First-principles data

Crystal, Symmetry, Method, Result, measured
RbMnCoAs2, P4/mmm, DFT (r2SCAN), atomic volume 22.4 A^3/atom, -
ThFe2, Fd-3m, DFT (r2SCAN), site magnetic moment (max.) 2.52 Bohr magnetons; volume magnetization μ0M 0.84 T; abs(P(EF)) 27 %; magnetic energy difference ΔE = E_other − EFM (lowest-energy other order) 10 meV per magnetic atom, -
intermetallic LiNiSn, No. 63, DFT (r2SCAN), ρ 6.47 g/cc; E_coh 3.42 eV/atom; total DOS at the Fermi energy 0.409 per eV per atom, -
vacancy-ordered double perovskite Cs2ZrBr6, -, hybrid DFT (HSE06), calculated VBM–CBM gap 3.92 eV, "Cs2ZrBr6 (Fm-3m): optical gap = 3.76 eV (nanostructure, UV-visible absorption onset)"